Calculated properties

Q: What does PET-OMAD-S (machine-learned potential) give for CuHg5 [P4/mmm]?
A: The V/N is 20.5 Å³ per atom.

Q: What does GGA-PBEsol give for Fe2As2O7 [C2/m]?
A: The lowest optical phonon frequency at Γ (imaginary shown as negative) is -74.54 cm⁻¹.

Experimentally, GaAsO4 (P3121) has a volume of 13.61 Å³/atom (173 K, diffraction).
Q: What does r²SCAN give for gallium(III) arsenate (GaAsO4) [F-43m]?
A: The V/N is 21.1 Å³ per atom.

Task: estimate the GGA-PBEsol result for K2FeGeTe4 [I-42m] (+0.5% uniaxial strain along [001]).
Answer: largest on-site spin moment 3.240 Bohr magnetons, strain energy 0.133 meV per atom and uniaxial normal stress (compression negative) 0.271 GPa

Task: estimate the HSE06 result for thorium nitride fluoride (ThNF) [R-3m] (+2.25% biaxial strain parallel to (0001)).
Answer: V/N 16.0 Å³ per atom

Q: What does LDA give for HfCrAs2 [P-3m1] (+1% biaxial strain parallel to (0001))?
A: The net magnetic moment μ is 0.00 μB/atom.

Task: estimate the GGA-PBEsol result for ZnSr2Ba2 [P4/mmm].
Answer: V/N 49.9 Å³ per atom

Task: estimate the TASK result for CuBa2O2F [R-3m] (+1% biaxial strain parallel to (0001)).
Answer: theoretical band-gap energy 3.13 eV

Task: estimate the r²SCAN result for Ti2MoNi [P4/mmm].
Answer: elastic constant C33 285.6 GPa, elastic constant C44 34.58 GPa, Poisson's ratio (Voigt–Reuss–Hill average) 0.377, polycrystalline longitudinal sound velocity 5.708 km/s, aggregate shear-wave velocity VS 2.537 km/s and Debye temperature derived from elastic moduli 348.7 K

Task: estimate the LDA+SOC result for Y2AgSi [Fm-3m] (on the lattice of La2AgSi).
Answer: N(E) within ~0.2 eV of EF 1.010 states/eV per atom and average vF 2.719 10⁵ m/s

Task: estimate the WC result for Ru7Co [Fm-3m].
Answer: N(E) within ~0.2 eV of EF 1.007 states/eV per atom

Task: estimate the r2SCAN+D3(BJ)-ATM result for In3AlNAs3 [Cm].
Answer: enthalpy of formation -0.30 eV/atom